Computed values

When Lu4O12Zr3 in P-1 is calculated with RS-DDH, the calculated largest spacing between adjacent energy levels near the Fermi level is 6.465 eV and the calculated E_LUMO − E_HOMO is 6.465 eV. When a neutral Bi-on-Sb antisite (site 2 of 2) in Bi4Sb2SeTe8 in P3m1 (45-atom cell) is calculated with CAM-B3LYP, the calculated largest spacing between adjacent energy levels near the Fermi level is 2.708 eV and the calculated E_LUMO − E_HOMO is 2.708 eV. We ran r2SCAN meta-GGA on BrCl2MnRb in I4/mcm and found that its calculated largest spacing between adjacent energy levels near the Fermi level is 3.535 eV and its calculated E_LUMO − E_HOMO is 3.535 eV. We ran SCAN+rVV10 on C replacing N in BeCa2N2 in I4/mmm (1 in 10) and found that its calculated largest spacing between adjacent energy levels near the Fermi level is 0.893 eV and its calculated E_LUMO − E_HOMO is 0.000 eV. When Cd3PbSeTe3 in Pmm2 is calculated with DD-r2SCANH, the calculated largest spacing between adjacent energy levels near the Fermi level is 2.026 eV and the calculated E_LUMO − E_HOMO is 2.026 eV. We ran HSE06+D3(BJ) on a neutral Se self-interstitial in Cl2F2La2Se in R-3m (28-atom cell) and found that its calculated largest spacing between adjacent energy levels near the Fermi level is 2.683 eV and its calculated E_LUMO − E_HOMO is 2.683 eV. We ran HSE06 hybrid DFT on GeP4SiZn2 in I-4 and found that its calculated largest spacing between adjacent energy levels near the Fermi level is 1.907 eV and its calculated E_LUMO − E_HOMO is 1.907 eV. We ran DFT (PBEsol) on Pt replacing Rh in O4RhTa in P2/c (1 in 4) and found that its calculated largest spacing between adjacent energy levels near the Fermi level is 0.444 eV and its calculated E_LUMO − E_HOMO is 0.000 eV. We ran DD-PBE0 on the neutral S vacancy (site 2 of 2) in F3PS4Sn3 in R3 (33-atom cell) and found that its calculated largest spacing between adjacent energy levels near the Fermi level is 3.091 eV and its calculated E_LUMO − E_HOMO is 3.091 eV. When a neutral Se-on-S antisite in Cd2Zn3SSe4 in C2 (40-atom cell) is calculated with DD-PBE0, the calculated largest spacing between adjacent energy levels near the Fermi level is 2.114 eV and the calculated E_LUMO − E_HOMO is 2.114 eV. We ran DD-RSH-CAM on a neutral Cu self-interstitial in Br3CuRb2 in Pnma (48-atom cell) and found that its calculated largest spacing between adjacent energy levels near the Fermi level is 3.606 eV, its calculated E_LUMO − E_HOMO is 1.906 eV, its total magnetic moment per cell is 1 μ_B and its maximum spin magnetic moment on a single atom is 0.222 μ_B. When Co replacing S (site 3 of 3) in S3Ti in P2_1/m (1 in 24) is calculated with optPBE-vdW, the calculated largest spacing between adjacent energy levels near the Fermi level is 0.355 eV and the calculated E_LUMO − E_HOMO is 0.355 eV. Measurements on undoped S3Ti (P21/m) find a band gap of 1.07 eV (optical absorption).